Calculated properties

r2SCAN+D4 predicts that CsYHgSe3 (Cmcm, No. 63) has a V/N of 31 A^3/atom. In the lab, it shows a volume of 30.65 Å³/atom (153 K, diffraction).
r2SCAN+D3 predicts that B33 HfPt has a heat of formation of -1.2 eV/atom. In the lab, it shows a formation enthalpy of -226 kJ/mol (experimental value quoted from Gachon et al.).
rVV10 predicts that Mn2SiO4 (Pnma, No. 62) has a bulk modulus of 76 GPa. As measured, Mn2SiO4 (Pnma) has a bulk modulus of 128.8 GPa (ultrasonic resonance).
optB86b-vdW gives Magnéli phase V5O9 a m_spin(V) of 1.21 Bohr magnetons.
vdW-DF-cx gives layered LiCoO2 a bulk modulus of 156 GPa. When LiCoO2 (R-3m) is measured, the bulk modulus is 141 GPa (layered rhombohedral (O3), powder, 300 K, high-pressure synchrotron XRD).
revTPSS predicts that Fe2MnGa (Fm-3m, No. 225) (remark: in its own antiferromagnetic order) has a net spin moment of 0.0 Bohr magnetons per atom.
vdW-DF-cx predicts that BeAl2O4 (Pnma) has a bulk modulus of 221 GPa. When it is measured, the bulk modulus is 240 GPa (single crystal, aggregate average of measured single-crystal elastic constants).
PBE0 predicts that paraelectric SbSI (Pnma) (on the r2SCAN+rVV10 structure) has a calculated minimum vertical gap between the valence and conduction bands of 3.02 eV. In experiments on it, the smallest direct gap is 1.88 eV (paraelectric, along c, 298 K, E parallel to c, absorption edge).
r2SCAN+rVV10 predicts that Ba3P3O10Cl (Pca2_1, No. 29) has a V/N of 16 A^3/atom. Experimentally, it has a volume of 16.64 Å³/atom (293 K, diffraction).
r2SCAN gives CaWO4 (I41/a) a heat of formation of -2.9 eV/atom. In the lab, it shows a formation enthalpy of -1641 kJ/mol (tetragonal).
DD-r2SCANH with spin-orbit coupling predicts that lorandite (TlAsS2) (on the r2SCAN+rVV10 structure) has a calculated band-gap energy of 2.3 eV. Experiment gives it a band gap of 1.8 eV (lorandite).
PBE+D3 gives Tl2BiP2S7 (C2/c) (remark: D3 may have made this false) an a-axis lattice constant of 22.992 Å, a lattice parameter b of 6.679 Å, a cell parameter along the c axis of 18.607 Å and a unit cell parameter beta of 121.28 deg.
optB88-vdW predicts that otavite (CdCO3) (R-3c) has an a-axis lattice constant of 4.988 Å and a cell parameter along the c axis of 16.240 Å. Experiment gives it a = 4.93, c = 16.27 Å (G0_2 (calcite type)).
B3LYP predicts that cubic Sc2O3 (Ia-3, No. 206) has a static k value of 16. When Sc2O3 (Ia-3) is measured, the static permittivity is 14.
vdW-DF2 gives CsCl-type CsI (Pm-3m, No. 221) an isotropic shear modulus of 6.95 GPa, a tensile modulus (isotropic) of 17.6 GPa, an effective isotropic Poisson ratio of 0.265, a C11 of 23.9 GPa, a C12 of 6.8 GPa and a C13 of 6.8 GPa. Experiment gives CsI (Pm-3m) a shear modulus of 7.3 GPa (CsCl type), a Young's modulus of 18 GPa (cubic, polycrystal, 293 K), a Poisson's ratio of 0.256 (CsCl type, 300 K, Hill average of measured single-crystal constants, ultrasonic pulse), a C11 of 24.5 GPa (CsCl structure, single crystal, 298 K, adiabatic, ultrasonic) and a C12 of 6.61 GPa (CsCl type, single crystal, 298 K).
r2SCAN+D3 predicts that AlVTe2O8 (P2_1/c, No. 14) has an a-axis lattice constant of 7.878 Å, a lattice parameter b of 4.803 Å, a cell parameter along the c axis of 17.583 Å and a unit cell parameter beta of 113.16 deg. Experimentally, it has a = 7.935 Å (298 K, X-ray diffraction, on the paper's own axes).
RPBE gives Ti2InC (P63/mmc) a bulk modulus of 119 GPa. Experiment gives it a bulk modulus of 148 GPa (MAX phase).
OFR2 gives hcp Mg an a-axis lattice constant of 3.142 Å and a cell parameter along the c axis of 5.150 Å. Experiment gives it a = 3.209, c = 5.211 Å (hcp).
revTPSS gives tetragonal KHF2 an a-axis lattice constant of 5.723 Å and a cell parameter along the c axis of 6.895 Å. Experiment gives it a = 5.681, c = 6.824 Å (tetragonal).
LDA predicts that tetragonal U3Si has a m_spin(U) of 0.00 Bohr magnetons.
RPBE gives CaZnOS (P6_3mc, No. 186) a heat of formation of -1.8 eV/atom.
AM05 gives C15 HfZn2 (Fd-3m, No. 227) a V/N of 16 A^3/atom. In experiments on it, the volume is 16.34 Å³/atom (diffraction).
HSE06 gives ZnCo2O4 (Fd-3m, No. 227) (on the r2SCAN+U structure) a calculated band-gap energy of 4.0 eV. When ZnCo2O4 (Fd-3m) is measured, the band gap is 1.3 eV (film, x-ray photoemission and absorption with optical spectroscopy).
vdW-DF2 gives zincblende MgS an a-axis lattice constant of 5.739 Å. As measured, it has a = 5.62 Å (zincblende).